{"formula": "β′-AgZn", "xc": "DFT-r2SCAN", "volume [Å³/atom]": 15.5, "experimental value": "volume 15.72 Å³/atom (diffraction)"}